DFT results

We ran PBEsol on CaClH (#194) and found that its volume per atom is 16 Å³/atom. Measurements on CaClH (P4/nmm) find a volume of 16.96 Å³/atom (diffraction).
We ran optB88-vdW on MoPZr (#189) (biaxially strained by -1.6% in the (0001) plane) (remark: doubtful: it includes the strain energy of another functional's geometry) and found that its elastic strain energy is 29.89 meV per atom.
When Cd₄PbSn₃ (#121) is calculated with RPBE, the density of states within about 0.2 eV of the Fermi energy is 0.602 states/eV per atom.
We ran PBE on Cd3STe2 (Cm) (+1.2% biaxial strain in the (001) plane) and found that its volume per atom is 33 Å³/atom.
When AgTi (#129) is calculated with PBEsol, the E_form is -0.1 eV/atom. In the lab, it shows a formation enthalpy of -3.199 kJ/mol (powder, direct synthesis calorimetry).
We ran PBEsol on ordered AlP₀.₄As₀.₆ (#160) (in the Ga₅P₂As₃ lattice) and found that its directionally averaged hole effective mass (harmonic mean) is 0.310 m0.
We ran PBE+D3(BJ) on wurtzite OZn (#186) and found that its calculated E_gap is 0.8 eV. Experimentally, it has a band gap of 3.3 eV (adamantine, 300 K).
When ordered MoSe₀.₅Te₁.₅ (#156) is calculated with PBE+D3(BJ), the calculated minimum direct energy gap is 0.913 eV.
When In₂PSiW₂ (#38) is calculated with PBE+D3(BJ), the calculated density is 9.840 g/cc, the avg. NN distance rNN is 2.573 Å, the unit-cell edge length a is 3.080 Å, the cell parameter along the b axis is 3.256 Å, the lattice parameter c is 22.09 Å and the ⟨d⟩ from the Si site to its 5 NNs is 2.576 Å.
We ran PBE+D3(BJ) on PbSb2O6-type O₆Sb₂Sr (#162) (ε_[0001] = -1%, uniaxial) and found that its electron effective mass is 0.40 m0.
We ran MACE-MPA-0 (machine-learned potential) on GeSb₂Se₂Te₂ (#166) (at p = 2 GPa) and found that its volume per atom is 26 Å³/atom.
We ran TPSS on LiPb2O6I (Fm-3m) (+3% biaxial strain in the (111) plane) (remark: doubtful) and found that its directionally averaged hole effective mass (harmonic mean) is 1.737 m0.